{"compound": "Co₃Ga₂Al", "space_group": "P4/mmm", "method": "DFT-r2SCAN", "atomic volume [Å^3/atom]": 11.4}
{"compound": "GeSi₄C₅", "space_group": "Cm", "method": "GFN1-xTB (tight binding)", "atomic volume [Å^3/atom]": 11.5}
{"compound": "Pd₃S", "space_group": "Cmcm", "system": "[100] axis strained uniaxially by +3%", "method": "DFT-r2SCAN", "atomic volume [Å^3/atom]": 15.8}
{"compound": "Ta3Nb4", "space_group": "I4/mmm", "method": "DFT-r2SCAN", "atomic volume [Å^3/atom]": 18.0}
{"compound": "PbHgSe2", "space_group": "P4/mmm", "method": "DFT-r2SCAN", "atomic volume [Å^3/atom]": 27.0}
{"compound": "SrPd₅", "space_group": "F4̄3m", "lab value": "SrPd5 (P6/mmm): volume 18.37 Å³/atom (diffraction)", "method": "DFT-PBEsol", "atomic volume [Å^3/atom]": 17.5}
{"compound": "CdAlH₅", "space_group": "Immm", "method": "DFT-HSE06", "atomic volume [Å^3/atom]": 10.7}
{"compound": "In₄CO₄", "space_group": "Cmc2₁", "method": "DFT-r2SCAN", "atomic volume [Å^3/atom]": 18.6}
{"compound": "Ag3InGa2Se6", "space_group": "C2/m", "system": "+1.5% uniaxial strain along [100]", "method": "PET-MAD-S 1.6 (machine-learned potential)", "atomic volume [Å^3/atom]": 21.1}
{"compound": "Mo₃S₄Se₂", "space_group": "Cm", "system": "at a pressure of 4 GPa", "method": "GFN1-xTB (tight binding)", "atomic volume [Å^3/atom]": 17.2}
{"compound": "Ti₆O", "space_group": "P3̄1c", "system": "-1% equibiaxial strain in (0001)", "lab value": "unstrained Ti6O (P-31c): volume 15.49 Å³/atom (diffraction)", "method": "DFT-r2SCAN", "atomic volume [Å^3/atom]": 15.1}
{"compound": "Ca₃Ga₂O₆", "space_group": "I4/mmm", "system": "[100] axis strained uniaxially by -2%", "method": "SCAN", "atomic volume [Å^3/atom]": 12.2}
{"compound": "C₇H₈N₄Se", "space_group": "P2₁", "method": "HSE06+D3(BJ)", "atomic volume [Å^3/atom]": 10.5}
{"compound": "Hf6CuGa2", "space_group": "P-62m", "method": "DFT-PBEsol", "atomic volume [Å^3/atom]": 19.0}
{"compound": "TaNb₄MoC₃", "space_group": "Cm", "method": "DFT-r2SCAN", "atomic volume [Å^3/atom]": 13.8}
{"compound": "ScAl₆GaN₈", "space_group": "P3m1", "method": "DFT-r2SCAN", "atomic volume [Å^3/atom]": 11.0}